Br3ClFeMg, freestanding sheet, uniaxial strain of +1% in the sheet plane, transverse to the shortest primitive vector by GGA-PBEsol → net moment 0.67 μB per atom
ZrTi2FeNi2 (P21/m), +2% biaxial strain in the (001) plane by GGA-PBE → density of states within about 0.4 eV of the Fermi level 0.777 states/eV per atom
SnS2, sheet, +1.5% biaxial strain in its plane by GGA-PBEsol (remark: without LO-TO splitting) → top optical phonon 344 cm⁻¹
CrO3 (Ama2), -2.4% biaxial strain in the (001) plane by r2SCAN+rVV10 → energy relative to the unstrained cell 3.595 meV/atom, mean in-plane stress, positive in tension -1.837 GPa
B2 AlSc (Pm-3m, No. 221), biaxial ε∥ = -1%, (001) plane by GGA-PBEsol → volume 18.6 Å³ per atom
orthorhombic Ba3Nb2O9Sn (Cmmm, No. 65) by GGA-PBEsol (remark: doubtful: it includes the strain energy of another functional's geometry) → energy of formation -2.80 eV per atom
cubic Au (gold) (Fm-3m, No. 225) by r²SCAN → elastic constant C44 28.83 GPa [experiment: C44 42 GPa (fcc, 298 K)]
tetragonal CaIPSr (P4/mmm, No. 123) by GGA-PBEsol → bulk modulus 39 GPa
RbBr (Pm-3m), +1% biaxial strain in the (001) plane by PET-OMat-S+D3(BJ) (machine-learned potential) → volume 35.3 Å³ per atom [experiment: unstrained RbBr (Fm-3m): volume 40.65 Å³/atom (diffraction)]
trigonal Sb2SeTe (P3m1, No. 156), at the lattice parameters of Bi2TeSe by HSE (remark: doubtful: the gap is so narrow that the bands may be crossed or inverted) → calculated smallest direct gap 0.100 eV
trigonal Cd3HgS2Se2 (P3m1, No. 156) by HSE → calculated smallest direct gap 0.882 eV
c-hafnium oxide by LDA (VWN) → calculated band gap 3.68 eV [experiment: HfO2 (phase not stated): band gap 5.68 eV]